Within r2SCAN+rVV10, KGeP (R3m) is found to have a magnetic moment of 0.00 μB per atom. Within r2SCAN+rVV10, trigonal Cs2PdC2 (P-3m1) is found to have a magnetic moment of 0.00 μB per atom. tetragonal Li2NiGe2 (I41/amd) was studied in DFT (r2SCAN), where its magnetic moment equals 0.00 μB per atom. half-Heusler hafnium nickel tin was studied in r2SCAN+rVV10, where its magnetic moment equals 0.00 μB per atom. Within DFT (r2SCAN), cubic Rb2CaSnF6 (Fm-3m) is found to have a magnetic moment of 0.00 μB per atom. Within DFT (r2SCAN), double perovskite barium magnesium rhenium oxide is found to have a magnetic moment of 0.10 μB per atom. Experimentally, it has a saturation moment per atom of 0.0307 μB (2 K, magnetometry at 7 T along the easy [110] axis). Within DFT (r2SCAN), tetragonal Yb2InSn2 (P4bm) is found to have a magnetic moment of 0.00 μB per atom. hexagonal CaAlSi (P63/mmc) was studied in r2SCAN+rVV10, where its magnetic moment equals 0.00 μB per atom. hexagonal Ca7H12Cl2 (P-6) was studied in DFT (r2SCAN), where its magnetic moment equals 0.00 μB per atom. orthorhombic Mg2TiS4 (Cmmm) was studied in DFT (r2SCAN), where its magnetic moment equals 0.00 μB per atom. Within DFT (r2SCAN), tetragonal NaAgSb (P4/nmm) is found to have a magnetic moment of 0.00 μB per atom. orthorhombic Zr2SnB2 (Cmmm) was studied in DFT (r2SCAN), where its magnetic moment equals 0.00 μB per atom.